Simulation summary

According to SevenNet-0 (machine-learned potential), TaW3 [Immm] has a B0 of 302 GPa.

According to r2SCAN meta-GGA, the barium magnesium bismuth fluoride BaMgBiF [P4/nmm, No. 129] ((001)-plane biaxial strain: -2%) has an E_strain of 4.858 meV atom⁻¹ and a mean in-plane stress σ∥ (positive = tensile) of -1.480 GPa.

At the HSE06 hybrid DFT level, the strontium zinc oxide SrZnO2 [P3121, No. 152] shows a calculated direct gap Eg,dir of 3.865 eV. Measurements on SrZnO2 (Pnma) find a band gap of 3.95 eV (nanostructure, optical absorption edge).

According to r2SCAN meta-GGA, BaCaBeSb2 [Cmc21] has a calculated direct gap Eg,dir of 0.635 eV.

At the PET-OMat-S (machine-learned potential) level, the Ni-Pt-Al compound NiPt3Al [Cm, No. 8] shows a volume per atom of 14 Å³ per atom.

At the PBEsol+D3 level, Ba2Ag2Bi2Se5S [Pm, No. 6] (remark: doubtful: it includes the strain energy of another functional's geometry) shows a formation energy per atom of -0.9 eV atom⁻¹.

According to r2SCAN meta-GGA, Mg4MnSe2Te3 [Imm2] (on the lattice of Cd4MnSe2Te3) has a maximum spin magnetic moment on a single atom of 4.608 μ_B.

According to DFT-LDA, ScAsO3 [R3m, No. 160] has a B0 of 98 GPa.

According to r2SCAN meta-GGA, HgGa2S2Se2 [C2, No. 5] (3 GPa) has a volume per atom of 23 Å³ per atom.

According to HISS, the cesium gold copper arsenide Cs4AuCuAs2 [C2/m, No. 12] ([100] axis strained by +1.5%, remaining dimensions unchanged) has a calculated energy band gap of 1.7 eV.

At the GGA-PBEsol level, AgAuCd2Ga2Te6 [P1] (remark: doubtful: it relaxed to a cell whose proportions differ from the given one's by over 8%) shows a formation energy per atom of -0.2 eV atom⁻¹.

At the MACE-MPA-0 (machine-learned potential) level, RuNi2Si3 [P4/mmm] shows a lowest zone-centre optic mode frequency (negative when imaginary) of 83.45 1/cm.

At the PET-OMat-S (machine-learned potential) level, KSbTe2 [R3m, No. 160] shows a shear modulus (VRH average) of 12.22 GPa, an E_VRH of 31.53 GPa, an elastic stiffness c11 of 42.35 GPa, an elastic stiffness c12 of 17.04 GPa, an elastic stiffness c13 of 17.08 GPa and an elastic stiffness c33 of 38.81 GPa.

At the DFT-LDA level, CaMgSe2 [R3m] shows an energy difference ΔE with respect to the R-3m phase of 71.88 meV atom⁻¹ and a hole conductivity effective mass (directional harmonic mean) of 0.365 m0.

According to DD-RSH-CAM, chalcopyrite MgSiAs2 has a calculated direct gap Eg,dir of 1.839 eV. Experiment gives it an optical gap of 1.83 eV (at an unstated temperature).

According to HSE06+D3(BJ), CuSiSO2 [Pmc21, No. 26] (remark: doubtful) has a formation energy per atom of -1.4 eV atom⁻¹.

At the HSE06 hybrid DFT level, RbPBr6 [C2/m] (+3% biaxial strain in the (001) plane, other dimensions held) shows a calculated energy band gap of 1.6 eV.

At the r2SCAN meta-GGA level, Cd5S2SeTe2 [I-4m2, No. 119] shows a density of 5.359 g/cm^3, a mean nearest-neighbour (NN) spacing of 2.657 Å, a unit cell dimension a of 4.408 Å, a lattice parameter c of 30.62 Å and a mean bond length between the Cd site and its 4 nearest neighbours of 2.688 Å.

At the PET-MAD-S 1.6+D3(BJ) (machine-learned potential) level, O3-NaCoO2 [R-3m, No. 166] ((0001)-plane biaxial strain: -1%) shows a lattice thermal conductivity at room temperature, averaged over x, y and z of 47.75 W/m-K, an in-plane (⊥ c) lattice thermal conductivity at room temperature of 63.05 W/m-K, a lattice contribution to the c-axis thermal conductivity at room temperature of 17.14 W/m-K and an isotopically pure lattice thermal conductivity κ_pure at room temperature, averaged over x, y and z of 47.78 W/m-K. When unstrained NaCoO2 (R-3m) is measured, the thermal conductivity is 37 W/(m K) (in the basal plane, 300 K).

At the HSE06 hybrid DFT level, the Mo-Ru-Rh-Al compound Mo2Ru4RhAl [R-3m, No. 166] shows a formation energy per atom of -0.2 eV atom⁻¹.

According to r2SCAN meta-GGA, the Hf-Pd compound HfPd3 [Pm-3m, No. 221] has a volume per atom of 16 Å³ per atom. In experiments on HfPd3 (P63/mmc), the volume is 15.57 Å³/atom (diffraction).

At the GGA-PBEsol level, BaMgS2O8 [R-3, No. 148] shows a shear modulus (VRH average) of 34.90 GPa, an E_VRH of 86.48 GPa, an elastic stiffness c11 of 117.0 GPa, an elastic stiffness c12 of 30.76 GPa and an elastic stiffness c13 of 37.49 GPa.

At the SevenNet-l3i5 (machine-learned potential) level, the Rh-Cu-In compound RhCu2In [P4/mmm, No. 123] ([001] axis strained by +2.4%, remaining dimensions unchanged) (remark: without LO-TO splitting) shows a top zone-centre optical mode of 189 1/cm.

At the GGA-PBEsol level, CaAg2Se2 [P-3m1] shows a volume per atom of 22 Å³ per atom.